DFT results

Ag7MnGaSn3Te4Se8 [P1] by r2SCAN+rVV10 → theoretical E_gap 0.57 eV
xenotime-type ScPO4 by HSE06 → theoretical E_gap 6.70 eV [observed: band gap 7.2 eV]
Bi23CmSe30S6 [Cm] by HSE06 → theoretical E_gap 0.68 eV
SnGe9Si6 [F-43m] by r2SCAN → theoretical E_gap 0.53 eV